When Y4Cu2MnFeO10 in Pm, #6 is calculated with r²SCAN+U, the formation energy is -2.8 eV atom⁻¹.
When the (331) surface of CeNi2 in Fd-3m (no spin) is calculated with r²SCAN, the WF is 2.9 eV.
We ran r²SCAN on CrRu3Si4 in R3, #146 and found that its V/N is 13 Å³ per atom.
When Fe4Al5 in I4/mmm is calculated with r²SCAN, the theoretical electronic band gap is 0.0 eV.
We ran the RPA on formation and cohesion (on r²SCAN's orbitals) on FeSe2 in I-42d, #122 and found that its RPA cohesive energy is 3.00 eV atom⁻¹ and its ACFDT-RPA formation energy is -0.01 eV atom⁻¹. Experimentally, FeSe2 (Pnnm) has a formation enthalpy of -108.7 kJ/mol (powder, 298.15 K, assessed thermochemical data).
When the (101) surface of Li2YbMgS3 in Pnma is calculated with r²SCAN, the E_surf is 0.9 J m⁻².
When CsFeO2 in Ima2, #46 is calculated with derived from the RPA on the spins' coupling (on r²SCAN+U's orbitals), the RPA stabilization energy of the lowest antiferro- or ferrimagnetic order over FM is 345 meV per magnetic atom.
We ran r²SCAN on the (001) surface of Mo3Mn in P4/nmm and found that its E_surf is 1.6 J m⁻².
We ran r²SCAN on SrCaCoN2 in C2/m, #12 and found that its formation energy is -0.7 eV atom⁻¹.
We ran r²SCAN on CuAl in C2/m and found that its V/N is 13 Å³ per atom.
We ran r²SCAN on the (10-11) surface of B6Se in R-3m and found that its E_surf is 1.6 J m⁻².
We ran r²SCAN+rVV10 on klockmannite CuSe in P63/mmc and found that its crystal density is 6.04 g cm⁻³, its atomization energy per atom is 3.58 eV atom⁻¹ and its total density of states (TDOS) at EF is 0.284 per eV per atom. When CuSe (P63/mmc) is measured, the density is 5.99 g/cm³ (298 K) and the cohesive energy is 603 kJ/mol, or 3.12 eV per atom (heats of formation).
When ReCoCu2AuGe in C2/m, #12 is calculated with r²SCAN, the crystal density is 12.90 g cm⁻³, the energy above the convex hull of competing phases is 89 meV per atom, the atomization energy per atom is 4.53 eV atom⁻¹ and the total density of states (TDOS) at EF is 0.49 per eV per atom.
When KNaTiF6 in F-43m, #216 is calculated with r²SCAN, the V/N is 16 Å³ per atom.
We ran HSE06 on W10O3N15 in Cm, #8 and found that its V/N is 10 Å³ per atom.
We ran r²SCAN+rVV10 on Ca2SnS4 (001) in Pbam, #55 and found that its E_surf is 0.7 J m⁻².
When BaCoRuO5 in P42/mmc is calculated with HSE06, the average altermagnetic spin splitting (HSE06) is 0.119 eV.
We ran r²SCAN on Ca3MoO5 in C2/m, #12 and found that its V/N is 13 Å³ per atom.
We ran r²SCAN on Zn2SbN3 in Imm2 and found that its shear modulus μ is 69 GPa and its E is 180 GPa.
When VOF in Cmmm, #65 is calculated with r²SCAN+U, the shear modulus μ is 101 GPa and the E is 257 GPa.
We ran G0W0 with the Bethe-Salpeter equation (from r²SCAN) on As2O3 in Cc (remark: estimated for the indirect exciton, with the direct one at 5.47 eV) and found that its theoretical G0W0+BSE optical gap is 5.36 eV. As measured, As2O3 (monoclinic, P21/c) has a band gap of 4.0 eV.
When Nb4SiS8 in F-43m, #216 is calculated with r²SCAN+rVV10, the formation energy is -1.1 eV atom⁻¹.
We ran r²SCAN on VMnH4 in I4_1/amd, #141 and found that its formation energy is -0.2 eV atom⁻¹.
When IrSiO4 in Pmma, #51 is calculated with r²SCAN, the V/N is 12 Å³ per atom.
When ZrCo3Ge3 in C2/m, #12 is calculated with r²SCAN (remark: the magnetic order is undecided), the highest magnetic moment on any atom is 0.51 μ_B, the magnetic polarization J is 0.00 T, the Fermi-level spin polarization magnitude is 0.00 % and the ferromagnetic stabilization energy relative to the lowest competing magnetic order is -4 meV per magnetic atom.
When Al2RhO5 in P2_1/c, #14 is calculated with r²SCAN, the formation energy is -2.4 eV atom⁻¹.
When NaCaOsSiO6 in P2_1, #4 is calculated with the RPA on the spins' coupling (on r²SCAN+U's orbitals), the RPA energy difference ΔE = E(AFM) − E(FM) is -69 meV per magnetic atom.
When ZnMnO2 in R-3m is calculated with r²SCAN+U, the highest magnetic moment on any atom is 4.24 μ_B, the magnetic polarization J is 0.00 T and the ferromagnetic stabilization energy relative to the lowest competing magnetic order is -36 meV per magnetic atom.
We ran r²SCAN on LaF in F-43m, #216 and found that its crystal density is 5.30 g cm⁻³ and its atomization energy per atom is 5.10 eV atom⁻¹.
We ran PBEsol on CoTiN in P4/nmm, #129 and found that its theoretical electronic band gap is 0.0 eV.
We ran HSE06 on Li4NbO5 in P-1, #2 and found that its formation energy is -2.2 eV atom⁻¹.
We ran r²SCAN on Zr2PtGe in P2_1/m, #11 and found that its crystal density is 9.62 g cm⁻³, its energy above the convex hull of competing phases is 54 meV per atom, its atomization energy per atom is 6.24 eV atom⁻¹ and its total density of states (TDOS) at EF is 0.66 per eV per atom.